How well do first-principles methods describe TbSF (P4/nmm)?

Density
- calculated, r2SCAN meta-GGA: 7.12 g/cm³
- calculated, GGA-PBEsol: 7.266 g/cm³
- calculated, GGA-PBE: 6.99 g/cm³
- lab: 7.04 g/cm³ (tetragonal PbFCl type, X-ray density)

Lattice constant a
- calculated, GGA-PBEsol: 3.754 Å
- lab: 3.81 Å (PbFCl type, X-ray powder diffraction)
- lab: 3.81 Å (diffraction)

Lattice constant c
- calculated, GGA-PBEsol: 6.811 Å
- lab: 6.84 Å (PbFCl type, X-ray powder diffraction)